Simulation summary

Crystal	Symmetry	System	Theory	Result	expt.
Ta12Os3Ru	I4/mmm	-	r²SCAN	N(E) within ~0.4 eV of E_F 0.454 states/eV per atom	-
Ni₂Se₃S	Cm, No. 8	-	r²SCAN+D3(BJ)	N(E) within ~0.4 eV of E_F 0.441 states/eV per atom; energy measured from that of the C2/m ordering with an unlike-pair fraction of 42% -0.815 meV atom⁻¹	-
NiCoSi₄	R3̄m, No. 166	on the lattice of IrCoSi4	rSCAN	N(E) within ~0.4 eV of E_F 0.233 states/eV per atom	-
KCoF₃	P4/mmm, No. 123	+1.5% uniaxial strain along [001]	PBEsol	N(E) within ~0.4 eV of E_F 0.679 states/eV per atom; largest single-site spin moment (m_max) 2.636 μ_B; E_strain 0.765 meV atom⁻¹; σ_uniaxial (tensile > 0) 1.629 GPa	unstrained KCoF3 (P4/mmm): ordered moment 3.33 μB (powder, for Co, neutron diffraction)